{"compound": "hexagonal HfTi3", "space_group": "No. 194", "system": "(0001) face, 9.3 Å thick", "method": "PET-OMat-S (machine-learned potential)", "E_surf [J/m^2]": 1.69}
{"compound": "tetragonal lead zirconate titanate 50/50", "space_group": "No. 99", "system": "neutral oxygen vacancy (V_O) (next to 1 Ti), supercell size: 30 atoms", "method": "LDA", "total magnetization of the cell [μB]": 0.065, "maximum local spin moment [μB]": 0.023}
{"compound": "trigonal SnSi5C6", "space_group": "No. 156", "system": "neutral tin vacancy (V_Sn), supercell size: 48 atoms", "method": "PBEsol+D3", "remark": "doubtful: the moment doesn't fit the electron count, so bands are partly filled on this k-mesh", "total magnetization of the cell [μB]": 1.079, "maximum local spin moment [μB]": 0.220}
{"compound": "Sm-type elemental lithium", "system": "neutral monovacancy (V_Li) (site 2 of 2), supercell size: 48 atoms", "method": "LAK", "near-Fermi-level density of states (DOS, window half-width ≈ 0.4 eV) [states/eV per atom]": 0.410}
{"compound": "tetragonal Ba2CuO2Te", "space_group": "No. 123", "system": "neutral tellurium vacancy (V_Te), supercell size: 24 atoms", "method": "PBE", "near-Fermi-level density of states (DOS, window half-width ≈ 0.4 eV) [states/eV per atom]": 0.164}
{"compound": "orthorhombic TiNb2N3", "space_group": "No. 63", "system": "(010) face, 15.3 Å thick", "method": "r2SCAN", "vacuum work function [eV]": 3.71}
{"compound": "tetragonal CuSnO2", "space_group": "No. 99", "system": "ultrathin sheet, 2 monolayers", "method": "PBE+D3(BJ)", "remark": "doubtful", "cleavage energy Ecl [J/m^2]": 0.43}
{"compound": "hexagonal MoSSe", "space_group": "No. 187", "system": "niobium-on-molybdenum substitution (Nb_Mo) (next to 6 S), on 1 of 8 sublattice sites", "method": "r2SCAN+D3(BJ)", "a-axis length [Å]": 3.261, "unit-cell parameter c [Å]": 12.51, "avg. dopant–NN distance (6 neighbors) [Å]": 2.451, "ΔV_atom/V_atom [%]": 0.406}
{"compound": "3C-SiC", "space_group": "F-43m", "method": "MEAM (force field)", "alloy formation energy referenced to the Fd-3m phases of carbon and silicon [meV atom⁻¹]": -375.3}
{"compound": "hexagonal La2Sn", "space_group": "No. 194", "method": "r2SCAN", "formation enthalpy [eV per atom]": -0.70}
{"compound": "HfZr2Ti2N5", "space_group": "R-3m", "method": "PBE", "near-Fermi-level density of states (DOS, window half-width ≈ 0.4 eV) [states/eV per atom]": 0.355}
{"compound": "rhombohedral PbCdTe2", "space_group": "No. 166", "system": "(11-20) face, 11.2 Å thick", "method": "RPBE", "ionization potential [eV]": 4.36}
{"compound": "hexagonal W3MoSe8", "space_group": "No. 187", "system": "iodine-on-selenium substitution (I_Se) (site 1 of 4), on 1 of 24 sublattice sites", "method": "PBE", "theoretical largest energy gap near the Fermi level [eV]": 0.330, "theoretical highest occupied to lowest unoccupied eigenvalue gap [eV]": 0.000}
{"compound": "rhombohedral dibismuth triselenide", "system": "ultrathin sheet, 1 monolayer", "method": "PBE0@PBE", "theoretical energy gap [eV]": 2.07, "measured": "Bi2Se3 (tetradymite-type layered, R-3m): optical gap = 0.63 eV (few layers, film, 3 layers, optical absorption)"}
{"compound": "fcc elemental ruthenium", "system": "(111) face, 6.6 Å thick", "method": "PET-MAD-S 1.6 (machine-learned potential)", "E_surf [J/m^2]": 2.41}
{"compound": "monoclinic Sn5Ge11", "space_group": "No. 6", "method": "PBEsol", "formation enthalpy [eV per atom]": 0.07}
{"compound": "L12 Ag3In", "system": "neutral silver vacancy (V_Ag), supercell size: 32 atoms", "method": "PBE", "avg. 1NN radial relaxation around the defect (+ outward, − inward) [Å]": -0.043, "largest displacement of a host atom [Å]": 0.104}
{"compound": "rhombohedral Cd5S3SeTe", "space_group": "No. 160", "system": "(11-20) face, 6.4 Å thick", "method": "r2SCAN", "E_vac − E_CBM [eV]": 3.91}
{"compound": "hexagonal NbReSi", "space_group": "No. 189", "method": "PBEsol", "near-Fermi-level density of states (DOS, window half-width ≈ 0.4 eV) [states/eV per atom]": 0.571}
{"compound": "monoclinic SnPtS2Se2", "space_group": "No. 10", "method": "HSE06@PBE", "theoretical energy gap [eV]": 0.64}
{"compound": "hexagonal CaFCl", "space_group": "No. 194", "system": "(11-20) face, 7.8 Å thick", "method": "PBE", "E_surf [J/m^2]": 0.43}
{"compound": "tetragonal LaEuV2O8", "space_group": "No. 119", "method": "HSE06", "maximum local spin moment [μB]": 5.921}
{"compound": "tetragonal Cs2SnICl5", "space_group": "No. 107", "method": "PBE", "mh* (harmonic average over directions) [m_0]": 1.276}
{"compound": "trigonal WMoSeTe3", "space_group": "No. 156", "system": "neutral tellurium vacancy (V_Te) (site 3 of 3), supercell size: 24 atoms", "method": "HSE06@PBE", "theoretical largest energy gap near the Fermi level [eV]": 0.599, "theoretical highest occupied to lowest unoccupied eigenvalue gap [eV]": 0.599}
{"compound": "zincblende cadmium monosulfide", "system": "(110) face, 18.8 Å thick", "method": "Stillinger-Weber (force field)", "E_surf [J/m^2]": 0.92}
{"compound": "W2Se3S", "space_group": "Cm", "system": "sheet, 2 layers", "method": "HSE06@PBE", "theoretical minimum direct band gap [eV]": 1.786}
{"compound": "tetragonal HfTiN2", "space_group": "No. 123", "method": "PBE", "a-axis length [Å]": 3.126, "unit-cell parameter c [Å]": 4.406, "crystallographic density Dx [g cm⁻³]": 9.811, "mean distance to the closest neighbouring atom [Å]": 2.203, "separation of the closest pair of atoms [Å]": 2.203}
{"compound": "rhombohedral Mg2BeZn2S5", "space_group": "No. 160", "system": "antimony-on-sulfur substitution (Sb_S) (next to 1 Be and 3 Zn), on 1 of 20 sublattice sites", "method": "PET-OMat-S (machine-learned potential)", "substitutional energy [eV]": 3.40}
{"compound": "tetragonal Ti2CN", "space_group": "No. 123", "system": "(110) face, 4.3 Å thick", "method": "PBEsol", "remark": "doubtful: it includes the strain energy of another functional's geometry", "E_surf [J/m^2]": 1.82}
{"compound": "SnGe", "space_group": "R-3m", "method": "PBEsol", "remark": "doubtful", "near-Fermi-level density of states (DOS, window half-width ≈ 0.4 eV) [states/eV per atom]": 0.068}
{"compound": "TaO2", "space_group": "I41/amd", "system": "(110) surface, 4.3 Å film", "method": "r2SCAN", "mean distance to the closest neighbouring atom [Å]": 1.925, "vertical distance between the film's topmost and bottommost nuclei [Å]": 3.139, "separation of the closest pair of atoms [Å]": 1.898}
{"compound": "Bi3SbSeTe5", "space_group": "Pm", "method": "PBE+D3(BJ)", "V/N [Å³/atom]": 32.2}